DFT results

Q: What does PBE give for monoclinic bismuth arsenate (BiAsO4) (space group P21/m)?
A: The volume per atom is 16 Å3/atom.
As measured, BiAsO4 (P21/c) has a volume of 13.35 Å³/atom (diffraction).

Task: estimate the r²SCAN result for AgTe3 (space group P21/c).
Answer: calculated VBM–CBM gap 0.0 eV
Measurements on AgTe3 (phase not stated) find a band gap of 0 eV (a metal, no gap).

Task: estimate the r²SCAN result for MgMnS2 (space group R-3m).
Answer: incompressibility 81 GPa

Task: estimate the r²SCAN result for rhombohedral SrLaCuPtO6 (space group R3).
Answer: largest atomic magnetic moment 0.85 Bohr magnetons, magnetization 0.19 T and energy change from FM to the most stable non-FM ordering 29 meV per magnetic atom

Task: estimate the r²SCAN result for tetragonal Nb4Se (space group P42/m).
Answer: volume per atom 19 Å3/atom

Task: estimate the r²SCAN+U result for trigonal CsFeUO5 (space group P-3m1).
Answer: density 5.77 g/cm³ and decomposition energy (negative if stable) 72 meV/atom

Q: What does r²SCAN+U give for Cs2CaVF6 (space group Fm-3m)?
A: The incompressibility is 64 GPa.

Q: What does an independent-particle absorption spectrum (r²SCAN, shifted to HSE06's gap) give for orthorhombic CsTlHfO3 (space group Cmcm) (gap: HSE06, wavelength: 589, thickness: 500)?
A: The calculated absorption onset relative to the band gap is 0.52 eV, the polarization-dependent absorption edge shift is 0.20 eV, the absorption coefficient at 589 nm is 0.00 per μm, the photovoltaic efficiency limit for an absorber thickness of 500 nm is 0.0 %, the refractive index at a wavelength of 589 nm is 1.99 and the 589 nm birefringence is 0.022.

Q: What does r²SCAN give for orthorhombic Mn5CoGa2 (space group Pmn21)?
A: The net magnetic moment μ is 0.0 μB per atom.

Q: What does r²SCAN give for cubic Ru3Sn3As4 (space group Im-3m)?
A: The density is 8.73 g/cm³, the decomposition energy (negative if stable) is 141 meV/atom, the cohesive energy of the solid is 4.20 eV atom⁻¹ and the density of states at the Fermi level is 0.36 per eV per atom.

Q: What does r²SCAN+rVV10 give for hexagonal MnNiSi?
A: The ΔE_f is -0.5 eV atom⁻¹.

Q: What does r²SCAN+U give for orthorhombic RbFeSiO4 (space group Pna21)?
A: The ΔE_f is -2.4 eV atom⁻¹.

Task: estimate the r²SCAN result for cubic TlRa2SbO6 (space group Fm-3m).
Answer: O2 release energy 2.93 eV per molecule and weight fraction released as O2 in the first step 1.8 %

Task: estimate the DD-r²SCANH with spin-orbit coupling result for tetragonal TiSn2O4 (space group P42/mbc).
Answer: calculated VBM–CBM gap 2.1 eV
As measured, it has an optical gap of 1.5 eV (roughly, the onset of the photovoltage, at an unstated temperature, by surface photovoltage spectroscopy, on a powder).

Task: estimate the r²SCAN result for hexagonal YNiPt (space group P63/mmc).
Answer: largest atomic magnetic moment 0.53 Bohr magnetons, magnetization 0.00 T, absolute spin polarisation at the Fermi level 0.0 % and energy change from FM to the most stable non-FM ordering -4 meV per magnetic atom

Q: What does r²SCAN give for rhombohedral Pt2CuZn (space group R-3m) (NSP calculation)?
A: The volume per atom is 14 Å3/atom.

Q: What does HSEsol give for hexagonal RbTaTe3 (space group P63/mmc)?
A: The ΔE_f is -0.6 eV atom⁻¹.

Task: estimate the r²SCAN+rVV10 result for Tl3GaF6 (space group P21/c).
Answer: net magnetic moment μ 0.0 μB per atom

Task: estimate the r²SCAN+U result for tetragonal Sr2NiRuO6 (space group I4/m).
Answer: density 5.96 g/cm³ and density of states at the Fermi level 0.483 per eV per atom

Q: What does PBE give for Zr2Os3Ir (space group P63/mmc)?
A: The G-modulus is 97 GPa and the Young's modulus is 259 GPa.

Q: What does r²SCAN+U give for orthorhombic KCoIO6 (space group Imma)?
A: The density is 4.55 g/cm³ and the decomposition energy (negative if stable) is 117 meV/atom.

Task: estimate the r²SCAN result for rhombohedral AlCrO3 (space group R-3).
Answer: largest atomic magnetic moment 2.38 Bohr magnetons, magnetization 0.00 T and energy change from FM to the most stable non-FM ordering -97 meV per magnetic atom

Q: What does r²SCAN give for orthorhombic Sr2Pt2In (space group Cmmm)?
A: The volume per atom is 27 Å3/atom.
Experimentally, Sr2Pt2In (C2/c) has a volume of 24.86 Å³/atom (diffraction).

Task: estimate the r²SCAN result for orthorhombic Ca2Tb3GaSi2 (space group Cmcm).
Answer: volume per atom 26 Å3/atom

Task: estimate the r²SCAN+U result for tetragonal LiFeF4 (space group I41/a).
Answer: density 3.76 g/cm³

Q: What does r²SCAN+rVV10 give for cubic silicon diarsenide?
A: The net magnetic moment μ is 0.0 μB per atom.

Q: What does r²SCAN+U give for CoPa2O6 (space group I41/acd)?
A: The net magnetic moment μ is 0.0 μB per atom.

Q: What does PBEsol give for hexagonal LuPt2B (space group P6222)?
A: The net magnetic moment μ is 0.0 μB per atom.

Q: What does r²SCAN give for orthorhombic KCuCoS2 (space group Cccm)?
A: The density is 3.83 g/cm³, the decomposition energy (negative if stable) is -10 meV/atom and the cohesive energy of the solid is 3.83 eV atom⁻¹.

Q: What does r²SCAN give for Cu2TiGa (space group Fm-3m)?
A: The volume per atom is 13 Å3/atom.

Q: What does LAK give for SrBe2P2 (space group I4/mmm)?
A: The calculated lowest direct bandgap is 1.31 eV.

Q: What does HSE06 give for monoclinic dicalcium magnesium disilicate (Ca2MgSi2O7) (space group C2/c)?
A: The ΔE_f is -3.0 eV atom⁻¹.
In experiments on Ca2MgSi2O7 (akermanite, P-421m), the formation enthalpy is -3877.2 kJ/mol (298 K).